Calculated properties

| compound | symmetry | system | theory | remark | result | experimental value |
|---|---|---|---|---|---|---|
| RbAgSiCl6 | P312 | under an applied pressure of 4 GPa | WC | - | theoretical band gap 2.49 eV | - |
| C25H23NS | C2 | - | r²SCAN+D3(BJ) | - | theoretical band gap 2.05 eV | - |
| In3GaN4 | P3m1 | - | DFT-r2SCAN | - | lowest optical phonon at the zone centre (negative if imaginary) 67.69 cm⁻¹ | - |
| Li2CaZrAs4 | P4mm | (110) biaxial strain, ε_∥ = +1.5%, ε_⊥ = 0 | DFT-PBEsol | - | theoretical band gap 0.00 eV | - |
| Cu2ZnGeS4 | Ama2 | - | DFT-HSE06 | - | volume 18.9 Å³/atom | - |
| MgNbNi2 | Fm-3m | - | AM05 | - | density of states within about 0.2 eV of the Fermi level 0.982 states/eV per atom; mean Fermi velocity 2.757 10⁵ m/s | - |
| TiNi2B4 | Immm | - | DFT-r2SCAN | doubtful | density of states within about 0.2 eV of the Fermi level 0.350 states/eV per atom | - |
| SrCaCu4O4 | I-4m2 | - | DFT-HSE06 | - | mean electron mass 0.36 m_e | - |
| Na3TaO4 | I-42m | - | SCAN0 | - | theoretical smallest direct gap 6.523 eV | - |
| Al4As3Sb | I-42m | - | r²SCAN+rVV10 | doubtful: it includes the strain energy of another functional's geometry | energy of formation -0.49 eV/atom | - |
| Ag7In3 | C2/m | - | DFT-HSE06 | - | volume 19.0 Å³/atom | - |
| CuAs2O6 | P-1 | under uniaxial strain of -1.6% in the [010] direction | r²SCAN+D3(BJ) | - | largest spin moment on one atom 0.641 μB; energy relative to the unstrained cell 1.674 meV/atom; uniaxial stress, positive in tension -2.274 GPa | - |
| Ba2FeZnN | P4/mmm | - | DFT-PBEsol | not the ground state; doubtful | density of states within about 0.2 eV of the Fermi level 0.783 states/eV per atom; shear modulus (Hill average) 29.96 GPa; Young's modulus (Hill average) 77.21 GPa; elastic constant C11 108.4 GPa; elastic constant C12 16.03 GPa; elastic constant C13 22.24 GPa | - |
| BClBrI | P21/m | - | G0W0+BSE | - | binding energy of the lowest direct exciton 2.591 eV; energy of the lowest bright exciton 5.162 eV; refractive index at 589 nm with excitons 1.704 | - |
| MnPtO4 | C2/m | - | DFT-HSE06 | - | largest spin moment on one atom 3.114 μB | - |
| KBa2O6I | R-3 | under uniaxial strain of +1.6% in the [11-20] direction | vdW-DF-cx | doubtful: the cells may differ in a second way, such as a distortion that only some of them made, so their differences needn't come from the stated change | hole mass (harmonic mean over directions) 2.198 m_e | - |
| Lu2S3 (lutetium(III) sulfide) | R-3m | - | MGGAC | - | theoretical band gap 2.82 eV | Lu2S3 (R-3c): band gap 3.44 eV (295 K, optical absorption edge) |
| C20H8N2S4 | P21 | under an applied pressure of 3 GPa | rVV10 | doubtful | hole mass (harmonic mean over directions) 1.485 m_e | - |
| V4TiSSe9 | P3m1 | - | rVV10 | - | density 5.278 g/cm³; mean distance to the nearest neighbour 2.513 Å; lattice constant a 3.435 Å; lattice constant c 30.61 Å; mean distance from the V site to its 6 nearest neighbours 2.524 Å | - |
| Co2NiMoO6 | R3 | - | DFT-r2SCAN | doubtful: the run may have ended in a false, metastable or unconverged electronic or spin state | largest spin moment on one atom 2.525 μB | - |
| Hf3PtSe8 | P1 | P1 site ordering | rev-vdW-DF2 | doubtful: the gap is so narrow that the bands may be inverted | hole mass (harmonic mean over directions) 0.416 m_e | - |
| P4Te3S3 | Cm | - | r²SCAN-L | doubtful: it includes the strain energy of another functional's geometry | energy of formation 0.09 eV/atom | - |
| CsPdO6Br | P312 | +0.75% (11-20) biaxial strain | PET-OMat-S (machine-learned potential) | - | volume 17.2 Å³/atom | - |
| ScIrPdB2 | I-4m2 | - | DFT-PBEsol | - | energy of formation -0.61 eV/atom | - |
| 2H-niobium diselenide | P63/mmc | under uniaxial strain of +3% in the [1-100] direction | HSE06+D3(BJ) | - | volume 20.9 Å³/atom | unstrained NbSe2 (P63/mmc): volume 21.44 Å³/atom (diffraction) |
| A15 Mo3Ga | - | - | DFT (LDA) | - | density of states within about 0.2 eV of the Fermi level 0.473 states/eV per atom | - |
| Cs4Mg2Cd2Sb3As | Fmm2 | under an applied pressure of 1.5 GPa | PBE0 | - | theoretical smallest direct gap 1.637 eV | - |
| Cu2O | Imma | - | DFT-r2SCAN | - | volume 13.0 Å³/atom | Cu2O (Pn-3m): volume 12.96 Å³/atom (diffraction) |
| 1T-niobium disulphide | - | under uniaxial strain of +1.2% in the [1-100] direction | r²SCAN+D3(BJ) | - | density of states within about 0.2 eV of the Fermi level 0.611 states/eV per atom; mean Fermi velocity 4.485 10⁵ m/s; energy relative to the unstrained cell 1.166 meV/atom; uniaxial stress, positive in tension 1.726 GPa | - |
| B2S2O9 | C2 | - | HSE06+D3 | - | lattice constant a 7.770 Å; lattice constant b 4.190 Å; lattice constant c 8.670 Å; density 2.711 g/cm³; mean distance to the nearest neighbour 1.434 Å; β of the conventional cell 94.45 ° | a = 7.76, b = 4.166, c = 8.613 Å (quoted from Logemann and Wickleder, on the paper's own axes) |
| UCoGa5 | P4/mmm | +1% (001) biaxial strain | PET-MAD-S 1.6 (machine-learned potential) | - | volume 16.8 Å³/atom | unstrained UCoGa5 (P4/mmm): volume 17.21 Å³/atom (diffraction) |
| RhCoInAl | F-43m | - | vdW-DF3-opt1 | - | density of states within about 0.2 eV of the Fermi level 0.643 states/eV per atom; mean Fermi velocity 3.273 10⁵ m/s; shear modulus (Hill average) 46.67 GPa; Young's modulus (Hill average) 128.7 GPa; elastic constant C11 210.2 GPa; elastic constant C12 160.8 GPa | - |